formula; symmetry; case; theory; remark; result; expt.
Heusler InNi2Mg; -; -; TM; -; "average DOS within approximately ±0.2 eV of the Fermi level 0.600 states/eV per atom; avg. Fermi velocity v_F 5.639 10⁵ m/s"; -
PbSi2CGe2; P3m1; -; r²SCAN+rVV10; -; theoretical energy gap 0.0 eV; -
Ga3Ti4; P6/mmm; -; DFT-r2SCAN; -; "theoretical density 6.105 g cm⁻³; nearest-neighbor distance averaged over all atoms 2.548 Å; unit cell dimension a 5.091 Å; cell parameter along the c axis 4.854 Å; average Ga-site bond length (12 nearest neighbors) 2.747 Å"; -
Mg4IrPdIn2; P-6m2; -; r²SCAN+rVV10; -; average DOS within approximately ±0.2 eV of the Fermi level 0.483 states/eV per atom; -
CuRu4Nb3; I4/mmm; (001)-plane biaxial strain: -3.6%; DFT-r2SCAN; -; V/N 15 Å³ per atom; -
Ga3N2As; P3m1; +2% biaxial strain in the (10-10) plane, other dimensions held; DFT-r2SCAN; -; "average DOS within approximately ±0.4 eV of the Fermi level 0.087 states/eV per atom; elastic strain energy 10.58 meV/atom; mean in-plane stress σ_∥ (positive = tensile) 5.450 GPa"; -
BaSnWO6; P312; -; DD-RSH-CAM; -; theoretical minimum vertical band gap 5.579 eV; -
Ni2PdPtSi2; P4mm; -; PBEsol+DMFT; -; theoretical energy gap 0.0 eV; -
Nb2Li2Se3Te; P3m1; -; DFT (LDA); -; "C13 39.39 GPa; C33 105.0 GPa; C44 45.06 GPa; ν (Hill average) 0.222; polycrystalline longitudinal sound velocity 4.624 km s⁻¹; polycrystalline transverse sound velocity 2.766 km s⁻¹"; -
PtSeS; P2/m; -; SCAN+rVV10; doubtful: it includes the strain energy of another functional's geometry; formation energy -0.5 eV atom⁻¹; -
OsRbCsO4; I-4; -; DFT-r2SCAN; -; "frequency of the lowest Γ-point optical mode (negative values denote imaginary frequencies) 48.50 cm^-1; mean electronic dielectric constant ε_∞ 2.376; isotropically averaged refractive index n(λ → ∞) 1.541"; -
Hf2Si2SeS; P4mm; -; N12; -; frequency of the lowest Γ-point optical mode (negative values denote imaginary frequencies) 98.90 cm^-1; -
SnAg2; Cmcm; -; AM05; -; average DOS within approximately ±0.4 eV of the Fermi level 0.297 states/eV per atom; -
Mo4TaNb; P3m1; -; DFT-PBEsol; without LO-TO splitting; highest phonon wavenumber at q = 0 (without LO–TO splitting) 253 cm^-1; -
PtScF6; P-1; -; DFT-PBEsol; -; "average DOS within approximately ±0.2 eV of the Fermi level 0.490 states/eV per atom; Hill shear modulus 18.62 GPa; Hill Young's modulus E_H 40.65 GPa; ν (Hill average) 0.092; polycrystalline longitudinal sound velocity 2.851 km s⁻¹; polycrystalline transverse sound velocity 1.912 km s⁻¹"; -
MgTl2F4; I4/mmm; -; PET-MAD-S 1.6 (machine-learned potential); -; formation energy -2.8 eV atom⁻¹; -
Cd2Mg2S3Se; P3m1; -; DFT-r2SCAN; -; theoretical energy gap 1.9 eV; -
Lu2AsTe; R3m; -; DFT-r2SCAN; -; "average DOS within approximately ±0.2 eV of the Fermi level 0.440 states/eV per atom; avg. Fermi velocity v_F 4.394 10⁵ m/s; direction-averaged Drude plasma frequency 3.156 eV; intraband plasma energy for polarisation parallel to the basal plane 3.714 eV; Drude ħω_p (c-axis component) 1.516 eV; ρ_0λ averaged over transport directions 23.42 10⁻¹⁶ Ω m²"; -
AlAgRu4Mo2; R-3m; -; DFT-HSE06; -; average DOS within approximately ±0.2 eV of the Fermi level 0.145 states/eV per atom; -
IrRbS2; R-3m; -; DFT-HSE06; -; "theoretical minimum vertical band gap 2.490 eV; directionally averaged hole effective mass (harmonic mean) 0.830 m0"; -
A15 PtTi3; -; 3 GPa; DFT (LDA); -; average DOS within approximately ±0.2 eV of the Fermi level 1.160 states/eV per atom; -
AgZrMg; P4/nmm; -; PET-OMat-S (machine-learned potential); without LO-TO splitting; highest phonon wavenumber at q = 0 (without LO–TO splitting) 227 cm^-1; -
cotunnite-type ZrO2; -; -; DFT-PBEsol; -; V/N 10 Å³ per atom; ZrO2 (P21/c): volume = 11.73 Å³/atom (298 K, diffraction)
NaTl-type AlLi; -; -; PET-MAD-S 1.6 (machine-learned potential); -; V/N 16 Å³ per atom; -
Bi2Zn3Sr3Na3As; Imm2; -; DFT-r2SCAN; -; "directionally averaged hole effective mass (harmonic mean) 0.212 m0; highest Γ-point phonon frequency of the simulation cell 162.1 cm^-1; energy relative to the composition-weighted average of NaSrZnBi and NaSrZnAs in their F-43m forms -7.829 meV/atom"; -
Al3Fe2Ca; P4/mmm; shear strain of +2.25% between the [110] and [001] directions; MACE-MPA-0 (machine-learned potential); -; frequency of the lowest Γ-point optical mode (negative values denote imaginary frequencies) 122.4 cm^-1; -
trigonal BaSi2; P-3m1; +1.8% shear strain between [0001] and [1-100]; DFT-r2SCAN; -; "nearest-neighbor distance averaged over all atoms 2.725 Å; shortest center-to-vertex distance in the Si coordination polyhedron 2.439 Å; distance from silicon to the furthest atom in its first coordination sphere 2.449 Å"; -
YLaMg; I4mm; shear strain of +2.25% between the [110] and [001] directions; HSE12; -; theoretical energy gap 0.0 eV; -
TiZr5N6; P-3m1; -; rMS-RPBEl; -; theoretical energy gap 0.0 eV; -
RhNaSe2; R3m; -; Hartree-Fock; -; V/N 22 Å³ per atom; -
GaYSe3; R3m; -; MACE-MPA-0+D3(BJ) (machine-learned potential); -; "C44 18.06 GPa; ν (Hill average) 0.246"; -
IrW7; C2/m; -; SCAN+rVV10; -; theoretical energy gap 0.0 eV; -